Tl2PbBr4 in C2/m, No. 12, under uniaxial strain of -2.4% in the [100] direction | r2SCAN meta-GGA | volume 36.0 Å³/atom
CuGa4AlTe8 in P-42m, No. 111, under uniaxial strain of +3% in the [001] direction | r2SCAN meta-GGA | median energy of the optical transitions 3.874 eV | energy relative to the unstrained cell 3.358 meV/atom | uniaxial stress, positive in tension 1.197 GPa
sodium manganese dioxide in P2/c, No. 13, under uniaxial strain of -1.5% in the [001] direction | DFT (PBEsol) | net magnetic moment 0.00 μB/atom
RbAg2AuS2 in C2/c, No. 15 | DFT-LDA (remark: doubtful: it includes the strain energy of another functional's geometry) | formation energy -0.40 eV/atom
RuPd8 in I4/mmm, No. 139 | r2SCAN meta-GGA | elastic Debye temperature 328.9 K
indium monosulfide in Pnnm, No. 58, under uniaxial strain of +1.5% in the [100] direction | HSE06 hybrid DFT | volume 25.7 Å³/atom; vs expt.: unstrained InS (Pnnm): volume 23.29 Å³/atom (diffraction)
LaGa2 in P6/mmm, No. 191, under uniaxial strain of +1% in the [1-100] direction | HSE06 hybrid DFT | calculated band gap 0.00 eV; vs expt.: unstrained LaGa2 (P6/mmm): band gap 0 eV (a metal, no gap)
Cs2Rb2AgAuP2 in C2, +1.2% shear strain between [010] and [100] | HSE06 hybrid DFT | mean electron effective mass 0.46 m_e
Ba6FeCoC8 in P-1, No. 2 | PBEsol+DMFT | largest lasting moment of a d shell in the paramagnet 1.147 μB | largest instantaneous moment of a d shell 1.823 μB | mass enhancement of the quasiparticles 2.470
Co2PdNi2 in C2/m, No. 12 | EAM (force field) (remark: without LO-TO splitting) | highest zone-center phonon frequency 279 cm-1
zinc-blende vanadium monosulfide | TPSS | density of states within about 0.2 eV of the Fermi level 0.415 states/eV per atom | mean Fermi velocity 4.807 10⁵ m/s | spin polarisation near the Fermi level -22.83 % | largest spin moment on one atom 1.909 μB
CaSn2S3 in P-3m1, No. 164, under 3 GPa pressure | DFT (PBEsol) | onset of strong absorption (10 per μm) 1.716 eV | reflectance at 589 nm 42.40 % | refractive index at 589 nm 4.561 | extinction coefficient at 589 nm 0.866 | refractive index at 193 nm 1.075 | extinction coefficient at 193 nm 2.021
CaPb2S3 in P-3m1, No. 164 | HSE06 hybrid DFT | formation energy -1.14 eV/atom
Te3As4 in R-3m, No. 166, +1.2% biaxial strain parallel to (0001) | DFT-LDA | calculated band gap 0.00 eV
Pd2Sn3 in P63/mmc, No. 194 | SevenNet-l3i5 (machine-learned potential) (remark: without LO-TO splitting) | highest zone-center phonon frequency 147 cm-1
CoNi3 in I4/mmm, No. 139 | HSE06 hybrid DFT | net magnetic moment 1.07 μB/atom; vs expt.: Co0.25Ni0.75 (alloy, Fm-3m): saturation moment per atom 0.89 μB
CdLaAu2Zn2 in C2/m, No. 12, keeping the MgLaAu2Zn2 lattice | r2SCAN meta-GGA | bulk modulus 93 GPa
Ta2Re2STe7 in P3m1 | r²SCAN+rVV10 | density 8.999 g/cm³ | mean distance to the nearest neighbour 2.693 Å | lattice constant a 3.609 Å | lattice constant c 27.16 Å | mean distance from the Ta site to its first shell of neighbours 2.690 Å
KLiTlP in R3m, No. 160 | MVS | mean electron effective mass 0.39 m_e
TiCo4Al3 in I4/mmm | AM05 (remark: doubtful: it includes the strain energy of another functional's geometry) | formation energy -0.62 eV/atom
ferroelectric LiTaO3 in R3c, +3.38% shear strain between [0001] and [11-20] | SevenNet-l3i5 (machine-learned potential) | energy relative to the unstrained cell 2.629 meV/atom | shear stress 2.278 GPa
Cs2SnCl5Br in I4mm, No. 107 | HSE06 hybrid DFT | volume 34.4 Å³/atom
YCoZn4 in F-43m, No. 216, under 5 GPa pressure | rSCAN | calculated band gap 0.31 eV
Co2PdPt4 in I4mm, No. 107, keeping the Co2PdNi4 lattice | r2SCAN meta-GGA | net magnetic moment 0.69 μB/atom